1. orthorhombic BaSrZrTiO6 [No. 25]: PBE+U calculated minimum direct band gap 2.812 eV
2. monoclinic Ge6SSe2Te3 [No. 12]: HSE06@PBE calculated minimum direct band gap 0.439 eV
3. monoclinic BaSr3Si4N8 [No. 8], +1.5% biaxial strain in the (001) plane: HSE06@PBE calculated minimum direct band gap 4.018 eV
4. Bi2SeTe2, atomically thin sheet: GGA-PBE calculated minimum direct band gap 1.187 eV
5. orthorhombic WGeO4 [No. 52], -0.5% biaxial strain in the (010) plane: HSE06@PBE calculated minimum direct band gap 2.275 eV
6. cubic Sr2InVO6 [No. 225]: PBE0 calculated minimum direct band gap 3.924 eV
7. trigonal ordered Ga0.625Al0.375Se [No. 156]: PBE0@PBE calculated minimum direct band gap 2.638 eV
8. trigonal SrMg2P2 [No. 164]: GW (G₀W₀@PBE) calculated minimum direct band gap 2.964 eV
9. T2-phase NaNbO3, +1% biaxial strain in the (110) plane: GGA-PBE calculated minimum direct band gap 1.842 eV; vs expt.: unstrained NaNbO3 (Pbcm): smallest direct gap = 4.45 eV (295 K, spectroscopic ellipsometry)
10. rhombohedral NaBiS2 [No. 166]: PBE0 calculated minimum direct band gap 2.928 eV; vs expt.: NaBiS2 (alloy, Fm-3m): band gap = 1.4 eV (nanostructure, optical absorption)
11. rhombohedral ordered In0.75Ga0.25P [No. 160]: GGA-PBEsol calculated minimum direct band gap 0.301 eV; vs expt.: In0.75Ga0.25P (P63mc): band gap = 1.6 eV (nanostructure, 10 K, photoluminescence assigned to band-to-band emission)
12. trigonal MgZnPI [No. 156], at 8 GPa: HSE06@PBE calculated minimum direct band gap 2.122 eV